{"formula": "Ir1 O4 Ta1", "sg": "I4₁md", "xc": "HSE06", "formation energy per atom [eV per atom]": -2.0}
{"formula": "Rb2 Se4 Te1", "sg": "C2/m", "xc": "G0W0 with spin-orbit coupling", "calculated band gap [eV]": 1.9}
{"formula": "ordered Mg₀.₂₅Zn₀.₇₅S", "sg": "P-43m", "xc": "r2SCAN+rVV10", "κ_lat along the a axis at 300 K from the phonon Boltzmann equation in r2SCAN [W/(m K)]": 20.81, "component of the lattice thermal conductivity tensor along b at 300 K (DFT-r2SCAN, BTE) [W/(m K)]": 20.81, "lattice thermal conductivity along the c axis at 300 K (BTE, r2SCAN) [W/(m K)]": 20.81, "thermal-conductivity-weighted median phonon mean free path at 300 K from r2SCAN BTE calculations [nm]": 280.8, "isotopically pure average lattice thermal conductivity at 300 K (r2SCAN, BTE) [W/(m K)]": 21.79, "four-phonon scattering rate of heat-carrying phonons normalized to their total rate at 300 K (Boltzmann equation, r2SCAN functional) [%]": 14.1}
{"formula": "beta-gallium(II) sulfide", "xc": "r2SCAN+rVV10", "ε(0)": 8, "measured": "static permittivity 8.63 (average over crystal directions)"}
{"formula": "MgGaAlS4", "sg": "Pnma", "xc": "r²SCAN", "compression modulus [GPa]": 71}
{"formula": "Hg1 Pd3 Sr4", "sg": "Pmm2", "xc": "the Boltzmann equation for a metal (r2SCAN, scaled by Ziman's formula, with PBEsol's spin-orbit correction)", "Ziman resistivity ρe-ph at T = 77 K (r²SCAN plus SOC correction, if any) [μΩ·cm]": 5.94}
{"formula": "(0001) Pd2 Sr3 surface", "sg": "R-3", "xc": "r2SCAN+rVV10", "surface energy per unit area [J/m^2]": 0.7}
{"formula": "O14 Sr1 Ta8", "sg": "Pbam", "xc": "r²SCAN", "shear modulus G [GPa]": 119, "elastic modulus [GPa]": 298}
{"formula": "In2 Mo1 O6", "sg": "P4₂/mnm", "xc": "HSE06", "formation energy per atom [eV per atom]": -1.7}
{"formula": "(11-22) Si1 Ta2 V3 surface", "sg": "P6₃/mmc", "xc": "r²SCAN", "surface energy per unit area [J/m^2]": 2.7}
{"formula": "(0001) Ge1 Mg2 Rh1 surface", "sg": "P6₃/mmc", "xc": "r²SCAN", "vacuum work function [eV]": 2.7}
{"formula": "Ga6 Mn2 Zr3", "sg": "Pmmn", "xc": "r2SCAN, quasi-harmonic to first order", "average linear CTE at 300 K (r2SCAN) [×10⁻⁶ K⁻¹]": 11.67, "mean linear CTE (300–1000 K, r2SCAN) [×10⁻⁶ K⁻¹]": 12.2, "average Grüneisen parameter at 300 K (r2SCAN)": 1.55, "r2SCAN thermal pressure coefficient at 300 K [MPa/K]": 3.61}
{"formula": "Er5 N8 Zr3", "sg": "R-3m", "xc": "r²SCAN", "mean atomic volume [Å³ per atom]": 13}
{"formula": "(100) Cd1 Ni6 Y12 surface", "sg": "Im-3", "xc": "r²SCAN", "vacuum work function [eV]": 3.1}
{"formula": "spinel cadmium aluminate", "sg": "Fd-3m", "xc": "r²SCAN", "formation energy per atom [eV per atom]": -2.7, "measured": "formation enthalpy -1917 kJ/mol (298 K, Kubaschewski's thermochemical tables)"}
{"formula": "I1 Na1 Ni1 O6", "sg": "P312", "xc": "strained cells' stresses (r2SCAN+U)", "longitudinal elastic stiffness given to AMSET [GPa]": 124}
{"formula": "hafnium disulphide", "sg": "P-3m1", "case": "carriers: holes", "xc": "PBEsol, with HSE06's band energies", "hole mobility parallel to the c axis of a uniaxial crystal [cm² V⁻¹ s⁻¹]": 12, "p-type weighted mobility μp(md*/m0)^(3/2) [cm² V⁻¹ s⁻¹]": 34, "hole momentum relaxation time [fs]": 10, "thermopower magnitude at a hole density of 10¹⁸ cm⁻³ from the same model [μV/K]": 480, "hole density-of-states effective mass (HSE06 bands) [m0]": 1.10}
{"formula": "lead cobalt tungstate", "sg": "C2/m", "xc": "r2SCAN+U, with HSE06's ε∞", "highest Γ-point phonon frequency including LO–TO splitting [1/cm]": 813}
{"formula": "Ag2 Cd1 Ge1 S3 Se1", "sg": "Cm", "xc": "r2SCAN+rVV10", "net magnetic moment μ [μB per atom]": 0.0}
{"formula": "TbCuAs2", "sg": "P4/nmm", "xc": "r²SCAN", "crystallographic density Dx [g cm⁻³]": 8.25, "energy above the convex hull of competing phases [meV per atom]": -38, "electronic DOS g(EF) [per eV per atom]": 0.21}
{"formula": "Ba1 Pd5", "sg": "P6/mmm", "xc": "isotropic Eliashberg theory in r2SCAN", "superconducting critical temperature Tc (isotropic Migdal–Eliashberg, r2SCAN, with any spin–orbit coupling correction) [K]": 0.1}
{"formula": "(131) Al5 Cu3 Sc2 surface", "sg": "Cmc2₁", "xc": "r²SCAN", "surface energy per unit area [J/m^2]": 1.7}
{"formula": "Na1 Sb2 Te4", "sg": "R-3m", "xc": "r2SCAN+rVV10", "crystallographic density Dx [g cm⁻³]": 5.82, "energy above the convex hull of competing phases [meV per atom]": 36, "cohesive energy [eV per atom]": 2.71, "electronic DOS g(EF) [per eV per atom]": 0.38}
{"formula": "Ca1 Ga10 O16", "sg": "R3m", "case": "temperature: 300", "xc": "HSE06", "HSE06 lattice thermal conductivity κ_lat in the c direction at 300 K from the phonon Boltzmann equation [W/(m K)]": 5.61}
{"formula": "Se1 Si2", "sg": "Cmcm", "xc": "DD-RSH-CAM with spin-orbit coupling", "calculated difference between the lowest direct and fundamental band gaps (E_dir − Eg) in DD-RSH-CAM [eV]": 0.00}
{"formula": "Mg5Pd2In4", "sg": "P21/c", "xc": "r²SCAN", "Ep,mid/Ep,max of the three principal plasma energies": 0.82, "solar-weighted absorptance of a planar surface [%]": 25, "visible light transmittance of a film 10 nm thick [%]": 18, "quasi-static Q_LSPR (−ε1/ε2) at 633 nm": 0.81, "optical reflectivity at a wavelength of 633 nm [%]": 75, "polarization-dependent reflectance difference (633 nm) [points]": 4}
{"formula": "sodium aurate", "sg": "Cmcm", "xc": "r2SCAN+rVV10", "net magnetic moment μ [μB per atom]": 0.0}
{"formula": "Cu2CdSnSe3S", "sg": "Cm", "xc": "HSE06", "calculated band gap [eV]": 0.7}
{"formula": "Cu1 Ir1 Sr2", "sg": "R3m", "xc": "the bands' velocities (r2SCAN, with PBEsol's spin-orbit correction)", "plasma frequency (r2SCAN, with any SOC correction) [eV]": 2.16}
{"formula": "MgHg4Te5", "sg": "I-4m2", "xc": "HSE06 with spin-orbit coupling", "calculated band gap [eV]": 0.2}
{"formula": "Mg2 O3 V1", "sg": "P-3m1", "xc": "r2SCAN, with HSE06's ε∞", "ε(0)": 9}
{"formula": "(111) Sn2 Zr1 surface", "sg": "Fddd", "xc": "r2SCAN+rVV10", "vacuum work function [eV]": 4.3}